CsAu2P (Cmcm); HSE06; ΔH_f -0.48 eV per atom
CuSO4 (P21/m), sheet, 2 layers; r2SCAN+D4 (remark: not the ground state); E_vac − E_CBM 6.57 eV
TaWN2 (Cmc21); PET-OMAD-S (machine-learned potential); ΔH_f -0.87 eV per atom
La6As2SbBi3 (P-1), Te_Bi (site 2 of 2), on 1 of 9 sublattice sites; LDA; density of states N(E) averaged over approximately E_F ± 0.4 eV 0.199 states/eV per atom
InGa5P2As4 (Cm), neutral V_As (site 4 of 4), 36-atom supercell, referenced to the pure elements; MACE-MPA-0 (machine-learned potential); formation energy 2.89 eV
Ba3IrO6 (C2/m), (010) face, 12.0 Å thick; PBEsol (remark: not the ground state); magnetic moment 0.28 Bohr magnetons per atom
FrAsSe3 (P21), (100) surface, 4.9 Å film; PBEsol; calculated bandgap energy 0.72 eV
Ti2NbSb, thin film exposing the (110) face, thickness t ≈ 10 Å (ordered-cell indices); r2SCAN; E_vac − E_F 4.28 eV
Cu3Nb2O8 (P-1), (001) surface, 11.5 Å film; r2SCAN (remark: not the ground state); nearest-neighbor distance averaged over all atoms 1.881 Å; film thickness t from the outermost nuclear positions 11.62 Å; minimum distance between any two atoms 1.814 Å
tetragonal tungsten trioxide (P4/nmm); PBEsol; G_VRH 99.07 GPa; modulus of elasticity (Hill average) 252.0 GPa; C11 349.3 GPa; C12 205.2 GPa; C13 99.84 GPa; C33 230.4 GPa
Ti5Si3O (P63/mcm), neutral V_O, 36-atom simulation cell; PBEsol+DMFT; largest screened d-shell local moment in the paramagnetic phase 0.189 μ_B; largest equal-time local magnetic moment of any d shell 1.651 μ_B
NiAgS4 (P2/c), neutral Ni_Ag, 24-atom supercell, referenced to the pure elements; PET-OMat-S (machine-learned potential); formation energy 0.05 eV
Ni2Cu7 (P-62m), Pd_Cu (13-fold site), 14.3% Pd-doped; optB88-vdW; density of states N(E) averaged over approximately E_F ± 0.4 eV 0.746 states/eV per atom
Nb4AgSnC2 (P-6m2), (11-20) face, 4.8 Å thick; PET-MAD-S 1.6 (machine-learned potential); surface energy 2.17 J/m2
hexagonal gallium phosphide, Se_Ga, 12.5% Se-doped; HSE06; calculated largest gap near E_F 0.461 eV; calculated electronic gap between occupied and empty levels 0.000 eV; vs measured: GaP (P63mc): band gap 2.19 eV (nanostructure, film, 10 K, photoluminescence excitation)
MnFeCo6Ni6 (P-6); PBEsol; ΔH_f -0.03 eV per atom